Task: estimate the MACE-MPA-0 (machine-learned potential) result for CdY2Ag [P4/mmm] (remark: without LO-TO splitting).
Answer: highest phonon wavenumber at q = 0 (without LO–TO splitting) 121 cm^-1

Q: What does LDA give for MoSi2-type Ti2Pd (under uniaxial strain of -1.5% in the [100] direction) (remark: without LO-TO splitting)?
A: The highest phonon wavenumber at q = 0 (without LO–TO splitting) is 324 cm^-1.

Task: estimate the r2SCAN result for Zn4GeSe5 [I4] (remark: without LO-TO splitting).
Answer: highest phonon wavenumber at q = 0 (without LO–TO splitting) 197 cm^-1

Task: estimate the MACE-MPA-0 (machine-learned potential) result for GeZr2C3 [P3m1] (remark: without LO-TO splitting).
Answer: highest phonon wavenumber at q = 0 (without LO–TO splitting) 598 cm^-1

Q: What does r2SCAN give for VRuCoSi3 [R3m] (-2% biaxial strain in the (0001) plane) (remark: without LO-TO splitting)?
A: The highest phonon wavenumber at q = 0 (without LO–TO splitting) is 392 cm^-1.

Task: estimate the LDA result for RhPt [Pm-3m] (remark: without LO-TO splitting).
Answer: highest phonon wavenumber at q = 0 (without LO–TO splitting) 179 cm^-1

Q: What does r2SCAN give for Ta2WO8 [Cm] (lattice parameters set to V2WO8 values) (remark: without LO-TO splitting)?
A: The highest phonon wavenumber at q = 0 (without LO–TO splitting) is 1132 cm^-1.

Q: What does r2SCAN give for Cs2RbCl3 [P-3m1] (remark: without LO-TO splitting)?
A: The highest phonon wavenumber at q = 0 (without LO–TO splitting) is 147 cm^-1.

Q: What does PBEsol give for NbRuNiAl [I-4m2] (at p = 4 GPa) (remark: without LO-TO splitting)?
A: The highest phonon wavenumber at q = 0 (without LO–TO splitting) is 351 cm^-1.

Task: estimate the PET-OMat-S (machine-learned potential) result for NiCuSb2 [P-3m1] (remark: without LO-TO splitting).
Answer: highest phonon wavenumber at q = 0 (without LO–TO splitting) 223 cm^-1

Q: What does PBEsol give for Ti4AuIn3 [P4/mmm] (remark: without LO-TO splitting)?
A: The highest phonon wavenumber at q = 0 (without LO–TO splitting) is 240 cm^-1.

Q: What does r2SCAN give for rock-salt InAs [Fm-3m] (+2% biaxial strain in the (001) plane, other dimensions held) (remark: without LO-TO splitting)?
A: The highest phonon wavenumber at q = 0 (without LO–TO splitting) is 121 cm^-1.
In experiments on unstrained InAs (F-43m), the highest zone-centre phonon is 215 cm⁻¹ (polycrystal, far-infrared reflectivity).